Formula; Space group; System; Method; Remark; Result; observed
AgAuBr5; C2/m, no. 12; -; r²SCAN+D3(BJ); -; D(E) averaged from about 0.2 eV below to about 0.2 eV above E_F 0.301 states/eV per atom; -
Mg2Cd4SeTe5; Cm, no. 8; -; PET-OMAD-S (machine-learned potential); without LO-TO splitting; top zone-centre optical mode 257 cm⁻¹; -
In3Rh; Cmcm, no. 63; -; r2SCAN meta-GGA; -; "D(E) averaged from about 0.2 eV below to about 0.2 eV above E_F 0.327 states/eV per atom; energy relative to the P42/mnm phase 39.21 meV atom⁻¹"; -
MoO2; Pa-3, no. 205; -; r²SCAN-L; -; "D(E) averaged from about 0.4 eV below to about 0.4 eV above E_F 0.263 states/eV per atom; spin polarisation near the Fermi level 89.20 %; maximum spin magnetic moment on a single atom 1.884 μ_B"; -
h-BN; P63/mmc; -2.4% uniaxial strain along [1-100]; DFT-LDA; -; V/N 8.6 A^3/atom; unstrained BN (P63/mmc): volume 9.04 Å³/atom (diffraction)
MoAl2; I4/mmm; -; HISS; -; "D(E) averaged from about 0.2 eV below to about 0.2 eV above E_F 0.548 states/eV per atom; mean Fermi velocity ⟨v_F⟩ 4.147 10⁵ m/s"; -
Au3Ni3Sc5Mg; Imm2, no. 44; -; PET-OMat-S (machine-learned potential); -; lowest ω_opt(Γ) (< 0 if imaginary) 21.41 cm⁻¹; -
In3AgNiRh; Amm2, no. 38; +1% (001) biaxial strain; SevenNet-0 (machine-learned potential); -; "E(ε) − E(0) 1.183 meV atom⁻¹; average in-plane stress (tensile positive) 1.062 GPa"; -
Cr3V2; I4/mmm, no. 139; -; LAK; -; D(E) averaged from about 0.2 eV below to about 0.2 eV above E_F 0.665 states/eV per atom; -
Ti8W; I4/mmm, no. 139; -; DFT (PBEsol); -; ΔE_f 0.07 eV per atom; -
NbCoCu4; F-43m; +1.5% biaxial strain in the (001) plane; r2SCAN meta-GGA; doubtful: the average over energy may be far from the value at the Fermi level itself, and can even change the other way; D(E) averaged from about 0.2 eV below to about 0.2 eV above E_F 0.376 states/eV per atom; -
ZrNbGa; I4/mmm; +3% uniaxial strain along [110], other dimensions held; PET-OMAD-S (machine-learned potential); -; "E(ε) − E(0) 11.21 meV atom⁻¹; uniaxial normal stress (compression negative) 6.268 GPa"; -
Ga2InB3As6; P3m1, no. 156; -; PET-OMat-S (machine-learned potential); -; ΔE_f 0.11 eV per atom; -
Sn4ZrS7Se3; P3m1, no. 156; -; rev-vdW-DF2; -; V/N 23.8 A^3/atom; -
PtVSe3Te; Cm, no. 8; -; r²SCAN+D3(BJ); -; V/N 22.2 A^3/atom; -
C20H20F6O4PS12; P-1; -; r²SCAN+D3(BJ); -; "cell parameter a 5.680 Å; b-axis lattice constant 8.905 Å; c 15.88 Å; crystal density 1.925 g/cm³; ⟨d_NN⟩ 1.326 Å; minimum first-shell distance around P 1.615 Å"; a = 5.781, b = 9.22, c = 15.784 Å (single crystal, 293 K, single-crystal X-ray diffraction, on the paper's own axes)